- B2 BeNi(110) surface, 5.5 Å film: r2SCAN surface energy per unit area 2.54 J/m^2
- MgCdCl4 (C2/m): r2SCAN (remark: doubtful: it includes the strain energy of another functional's geometry) formation energy from the elements -1.73 eV per atom
- zinc-blende CdTe (F-43m), (110) surface, 11.5 Å film: PBEsol ionization potential 5.25 eV; vs measured: ionisation energy 5.8 eV ((110) face)
- Co₂Al(112̄0) surface (P3̄m1, #164), 7.9 Å film: PBEsol surface energy per unit area 2.39 J/m^2
- ReAg₂Cl₆ (R3̄, #148), two-dimensional (2D) nanosheet, 1 layer: vdW-DF-C09 ionization potential 6.30 eV
- BiSb₃Se₂Te₄ (Cm, #8), Sb_Se⁰ (6-fold site), 30-atom cell: PBE+D3(BJ) (remark: doubtful) total spin moment per cell 0.322 Bohr magnetons, maximum local spin moment 0.026 Bohr magnetons
- tetragonal germanium(IV) oxide(100) surface, 6.7 Å film: PBE CBM depth below vacuum 6.21 eV
- Ta₂AsP(010) surface (Imm2, #44), 8.5 Å film: PBEsol average nearest-neighbor distance 2.512 Å, height difference between the highest and lowest nuclei in the film 7.074 Å, shortest interatomic distance d_min 2.445 Å
- Bi₄SeS₅ (Pm, #6): PET-OMAD-S+D3(BJ) (machine-learned potential) average volume per atom 24.5 Å3/atom
- SnSiO4 (P-421m), (100) surface, 9.1 Å film: LDA ionization potential 8.11 eV
- MgCdTe₂ (P3m1, #156): GLLB-SC calculated energy band gap 2.39 eV
- CoAuSi₂(100) surface (Pmn2₁, #31), 5.3 Å film: PBEsol workfunction 4.69 eV